DFT results

Within r2SCAN+rVV10, RbCu$_2$TaTe$_4$ [#40] is found to have an atomic volume of 31 Å³ per atom. Within DFT (PBEsol), SrNi$_2$Ir$_3$ [#191] is found to have an atomic volume of 16 Å³ per atom. Hf3Ir [I-42m] (no spin) was studied in r2SCAN+rVV10, where its atomic volume equals 20 Å³ per atom. Th$_3$OsTe$_2$ [#62] was studied in HSE06 hybrid DFT, where its atomic volume equals 31 Å³ per atom. Li$_{13}$Ag$_3$ [#221] was studied in r2SCAN meta-GGA, where its atomic volume equals 18 Å³ per atom. Within r2SCAN meta-GGA, SnSi2O6 [C2/c] is found to have an atomic volume of 13 Å³ per atom. LiMnVO$_4$ [#63] was studied in r2SCAN+U, where its atomic volume equals 11 Å³ per atom. In experiments on it, the volume is 11.45 Å³/atom (297 K, diffraction). Sm$_3$MnGaS$_7$ [#173] was studied in r2SCAN meta-GGA, where its atomic volume equals 22 Å³ per atom.